First-principles data

We ran DFT (PBEsol) on ordered Sn0.25Si0.25Ge0.5 in #25 (-2% biaxial strain parallel to (010)) and found that its energy difference ΔE with respect to the unstrained lattice is 8.710 meV/atom and its average in-plane normal stress (+ tensile, − compressive) is -2.747 GPa.
We ran HSE06 hybrid DFT on CrVSe4 (chromium vanadium selenide) in #74 (P = 2 GPa) and found that its largest atomic spin magnetic moment is 2.888 μB.
When ordered Hf0.25Ti0.75O2 in #6 is calculated with DFT (PBE), the ΔEf is -3.11 eV/atom.
When rock-salt ZrN in #225 is calculated with DFT-LDA, the bulk elastic modulus is 286 GPa. Measurements on ZrN (Fm-3m) find a bulk modulus of 248 GPa.
When KO in P-62m is calculated with DFT (PBEsol), the mean atomic volume is 17.8 Å3/atom. Measurements on KO (Cmce) find a volume of 19.10 Å³/atom (diffraction).
We ran PET-OMat-S (machine-learned potential) on Si2CGe in #115 and found that its ΔEf is 0.29 eV/atom.
We ran PBE+D3(BJ) on InVSe4 (indium vanadium selenide) in #31 (+1.6% biaxial strain parallel to (001)) and found that its mean atomic volume is 22.4 Å3/atom.
When Hf3ZrO8 in Pmm2 (+0.8% biaxial strain in the (100) plane) is calculated with HSE06@PBE, the theoretical energy band gap is 6.36 eV.